{"formula": "tetragonal Co1 Nb2", "sg": "I4/mcm", "case": "+3% biaxial strain in the (110) plane", "xc": "DFT-r2SCAN", "cell volume per atom [Å³ per atom]": 15.7}
{"formula": "rhombohedral C2 Ge1 Si1", "sg": "R3m", "case": "at 20 GPa", "xc": "PET-OMat-S (machine-learned potential)", "cell volume per atom [Å³ per atom]": 10.7}
{"formula": "HgO", "sg": "R3m", "xc": "DFT-PBEsol", "cell volume per atom [Å³ per atom]": 17.3, "experiment": "HgO (Imm2): volume = 16.13 Å³/atom (diffraction)"}
{"formula": "orthorhombic Si2 Ti1 V1", "sg": "Pmn2₁", "xc": "DFT-PBEsol", "cell volume per atom [Å³ per atom]": 13.6}
{"formula": "BaRaCaWO6", "sg": "F-43m", "xc": "PBEsol+D3(BJ)", "cell volume per atom [Å³ per atom]": 14.5}
{"formula": "orthorhombic Pd1 V5", "sg": "Cmmm", "xc": "HSE03", "cell volume per atom [Å³ per atom]": 13.3}
{"formula": "monoclinic Ag2 Au1 Ca3 Pt3 Sr3", "sg": "C2", "case": "+2.4% biaxial strain in the (100) plane", "xc": "PET-OMat-S (machine-learned potential)", "cell volume per atom [Å³ per atom]": 27.8}
{"formula": "antipolar orthorhombic zirconia", "xc": "BEEF-vdW", "cell volume per atom [Å³ per atom]": 11.6, "experiment": "ZrO2 (P21/c): volume = 11.88 Å³/atom (diffraction)"}
{"formula": "Sc3SnO", "sg": "Pm-3m", "xc": "MACE-MPA-0 (machine-learned potential)", "cell volume per atom [Å³ per atom]": 18.2}
{"formula": "monoclinic Hg1 Se1 Te4 Zn4", "sg": "Cm", "case": "-0.75% biaxial strain in the (001) plane", "xc": "DFT-PBEsol", "cell volume per atom [Å³ per atom]": 27.7}
{"formula": "orthorhombic Cd1 Pb2 S3", "sg": "Immm", "case": "+1.5% biaxial strain in the (001) plane", "xc": "DFT-PBEsol", "cell volume per atom [Å³ per atom]": 24.1}
{"formula": "monoclinic S1 Sb2 Se2", "sg": "C2/m", "xc": "r2SCAN+D4", "cell volume per atom [Å³ per atom]": 26.3}
{"formula": "V4C2AsSe", "sg": "P-6m2", "xc": "r2SCAN+SOC", "cell volume per atom [Å³ per atom]": 12.0}
{"formula": "rhombohedral Cs1 F6 Fe1", "sg": "R3̄m", "xc": "B3LYP", "cell volume per atom [Å³ per atom]": 18.8}
{"formula": "W2Ni", "sg": "I4/mcm", "xc": "MACE-MPA-0 (machine-learned potential)", "cell volume per atom [Å³ per atom]": 14.1}
{"formula": "rhombohedral Cd1 Ga4 P4 Se1", "sg": "R3m", "xc": "PET-OMAD-S (machine-learned potential)", "cell volume per atom [Å³ per atom]": 21.4}
{"formula": "tetragonal As5 B1 Ga4", "sg": "I4̄m2", "xc": "DFT-PBEsol", "cell volume per atom [Å³ per atom]": 20.6}
{"formula": "orthorhombic As1 Cu1 Te1", "sg": "Pmn2₁", "xc": "DFT-PBEsol", "cell volume per atom [Å³ per atom]": 20.6}
{"formula": "beta-zinc molybdate", "case": "+1.5% uniaxial strain along [001]", "xc": "DFT-PBEsol", "cell volume per atom [Å³ per atom]": 10.9, "experiment": "unstrained ZnMoO4 (P-1): volume = 14.27 Å³/atom (diffraction)"}
{"formula": "tetragonal Ag1 Ti3", "sg": "P4/mmm", "xc": "DFT-HSE06", "cell volume per atom [Å³ per atom]": 17.2, "experiment": "volume = 17.31 Å³/atom (diffraction)"}
{"formula": "tetragonal Br2 Cd1 F2 Rb2", "sg": "I4/mmm", "xc": "WC", "cell volume per atom [Å³ per atom]": 25.1}
{"formula": "triclinic Cs1 F6 Ga1 Sn1", "sg": "P1", "case": "-2.4% uniaxial strain along [001]", "xc": "CAM-B3LYP", "cell volume per atom [Å³ per atom]": 18.7}
{"formula": "rhombohedral Hf1 Mo1 O6 Ta2", "sg": "R3", "xc": "DFT-r2SCAN", "cell volume per atom [Å³ per atom]": 11.7}
{"formula": "tetragonal Ag2 Ge1 La1 Si1", "sg": "I4mm", "case": "-1.2% biaxial strain in the (001) plane", "xc": "SevenNet-0 (machine-learned potential)", "cell volume per atom [Å³ per atom]": 20.4}